{"compound": "La2LiCuZn4", "space_group": "#38", "method": "vdW-DF2", "computed band gap [eV]": 0.00}
{"compound": "Ga2AlPAs2", "space_group": "#44", "method": "DFT-r2SCAN", "formation energy [eV per atom]": -0.54}
{"compound": "ScGa2AlN4", "space_group": "#10", "method": "PET-OMAD-S (machine-learned potential)", "remark": "without LO-TO splitting", "highest zone-center phonon frequency [cm⁻¹]": 683}
{"compound": "Hg2CdSeTe2", "space_group": "#8", "method": "DFT-PBEsol", "formation energy [eV per atom]": -0.25}
{"compound": "MgTiN2", "space_group": "Pmmn", "method": "PBEsol+SOC", "remark": "doubtful", "mean electron effective mass [electron masses]": 0.32}
{"compound": "SrIr2O6", "space_group": "#162", "system": "shear strain of +1.8% between the [11-20] and [1-100] directions", "method": "DFT-r2SCAN", "net magnetic moment [μB per atom]": 0.23}
{"compound": "In4Sb3As", "space_group": "#156", "method": "r2SCAN+SOC", "volume [Å³ per atom]": 33.5}
{"compound": "Zr2VIn3", "space_group": "#166", "method": "DFT-HSE06", "density of states within about 0.2 eV of the Fermi level [states/eV per atom]": 0.350, "spin polarisation near the Fermi level [%]": 25.10, "shear modulus (Hill average) [GPa]": 69.42, "Young's modulus (Hill average) [GPa]": 168.9, "elastic constant C11 [GPa]": 181.3, "elastic constant C12 [GPa]": 55.72}
{"compound": "Na4Li2PSb", "space_group": "#38", "method": "DFT-PBEsol", "transverse speed of sound in a polycrystal [km/s]": 2.448, "elastic Debye temperature [K]": 282.1}
{"compound": "YRh", "space_group": "#11", "expt.": "YRh (Pm-3m): volume = 19.77 Å³/atom (diffraction)", "method": "r2SCAN+SOC", "volume [Å³ per atom]": 21.1}
{"compound": "La3ScS", "space_group": "#221", "method": "MACE-MPA-0 (machine-learned potential)", "highest zone-centre vibration of the computed cell [cm⁻¹]": 296.4}
{"compound": "TiTa2CN2", "space_group": "#164", "method": "OFR2", "volume [Å³ per atom]": 10.4}